{"formula": "SrMgCdH6", "sg": "P312", "xc": "HSE06 hybrid DFT", "calculated E_g [eV]": 3.1}
{"formula": "MgO", "sg": "Fm-3m", "case": "uniaxial strain ∥ [001]: -1%", "xc": "CAM-B3LYP", "calculated E_g [eV]": 10.0, "observed": "unstrained MgO (rock-salt, Fm-3m): band gap = 7.8 eV (approximate)"}
{"formula": "LaNiZnSi", "sg": "R3m", "xc": "HSE12+SOC", "calculated E_g [eV]": 0.0}
{"formula": "ScW2B4", "sg": "Immm", "xc": "DFT-LDA", "calculated E_g [eV]": 0.0}
{"formula": "ordered In0.5Ga0.5P", "sg": "P3m1", "case": "uniaxial strain ∥ [1-100]: -0.75%", "xc": "HSE06 hybrid DFT", "calculated E_g [eV]": 1.5, "observed": "unstrained In0.5Ga0.5P (alloy, F-43m): band gap = 1.9 eV (298 K, direct, random alloy (disordered Ga/In))"}
{"formula": "VNiSi", "sg": "Imma", "case": "at the lattice parameters of NbNiSi", "xc": "HSE06 hybrid DFT", "calculated E_g [eV]": 0.0}
{"formula": "BaPdAsO6", "sg": "P312", "xc": "HSE06 hybrid DFT", "calculated E_g [eV]": 0.0}
{"formula": "ordered GaTe0.5Se0.5", "sg": "R-3m", "xc": "r2SCAN meta-GGA", "calculated E_g [eV]": 0.0, "observed": "GaTe0.5Se0.5 (alloy, monoclinic, C2/m): band gap = 1.8 eV (nanostructure, photoluminescence)"}